optPBE-vdW gives the Ge_Al defect in Heusler NbCo2Al (1-in-8 replacement) an electronic DOS in a window of about ±0.4 eV centered on the Fermi energy of 0.534 states/eV per atom, a net spin magnetic moment per cell of 16.91 μ_B and a largest local magnetic moment (spin contribution) of 1.053 μ_B.

r2SCAN+SOC predicts that the Mo_Al (q = 0) defect in MoNi6Al (P4/mmm, No. 123) (calculated in a cell of 32 atoms) has an electronic DOS in a window of about ±0.4 eV centered on the Fermi energy of 0.955 states/eV per atom.

r2SCAN gives the Vac_Te (q = 0) defect (6-fold site) in Ba3Ge2Te6 (I4/mmm, No. 139) (calculated in a cell of 33 atoms) an electronic DOS in a window of about ±0.4 eV centered on the Fermi energy of 0.168 states/eV per atom.

PBEsol predicts that Ba4RhO6 (I4/mmm, No. 139) has an electronic DOS in a window of about ±0.4 eV centered on the Fermi energy of 0.360 states/eV per atom.

r2SCAN+SOC gives the Ca_Mg defect in MgWRh6 (P4/mmm, No. 123) (1-in-4 replacement) an electronic DOS in a window of about ±0.4 eV centered on the Fermi energy of 0.811 states/eV per atom.

r2SCAN+D3(BJ) predicts that Ga substituting for Si (site 1 of 3) in Nb2W3Si3C8 (P3m1) (8.33% Ga) has an electronic DOS in a window of about ±0.4 eV centered on the Fermi energy of 0.413 states/eV per atom.

PBEsol gives Ti3Se4 (P63/m) an electronic DOS in a window of about ±0.4 eV centered on the Fermi energy of 0.557 states/eV per atom.

LAK predicts that HfZrAg2 (P4mm, No. 99) has an electronic DOS in a window of about ±0.4 eV centered on the Fermi energy of 0.489 states/eV per atom.

HSE06+D3(BJ) predicts that the Se_S defect (site 3 of 8) in NbWS4 (R3m, No. 160) (1-in-24 replacement) has an electronic DOS in a window of about ±0.4 eV centered on the Fermi energy of 0.293 states/eV per atom.

LDA gives Ba3Ru2NiO9 (P-3m1, No. 164) (remark: not the ground state) an electronic DOS in a window of about ±0.4 eV centered on the Fermi energy of 1.000 states/eV per atom and a largest local magnetic moment (spin contribution) of 0.001 μ_B.

HSE06 gives the Ge_Si defect (next to 3 Hf and 6 Pt) in Hf3Pt4Si4 (C2/m, No. 12) (1-in-12 replacement) an electronic DOS in a window of about ±0.4 eV centered on the Fermi energy of 0.214 states/eV per atom.

HSE06+D3(BJ) predicts that Hf3ZrS7Te (Pm, No. 6) (remark: doubtful: the average over energy may be far from the value at the Fermi level itself, and can even change the other way) has an electronic DOS in a window of about ±0.4 eV centered on the Fermi energy of 0.064 states/eV per atom.

r2SCAN+SOC gives MgYPt2P2 (P63/mmc, No. 194) an electronic DOS in a window of about ±0.4 eV centered on the Fermi energy of 0.330 states/eV per atom.

rMS-RPBEl predicts that TiTa2WN4 (P3m1, No. 156) has an electronic DOS in a window of about ±0.4 eV centered on the Fermi energy of 0.243 states/eV per atom.

HSE06 gives Cu2Sb-type MnAlGe (P4/nmm) an electronic DOS in a window of about ±0.4 eV centered on the Fermi energy of 0.287 states/eV per atom, a spin polarization near E_F of -16.28 % and a largest local magnetic moment (spin contribution) of 3.874 μ_B. As measured, it has an ordered moment of 1.4 μB (powder, for Mn, neutron diffraction).

optB88-vdW gives Ti substituting for Bi (site 1 of 2) in Bi3Se4 (R-3m) (1 in 12) an electronic DOS in a window of about ±0.4 eV centered on the Fermi energy of 0.650 states/eV per atom, a net spin magnetic moment per cell of 0.002 μ_B and a largest local magnetic moment (spin contribution) of 0.001 μ_B.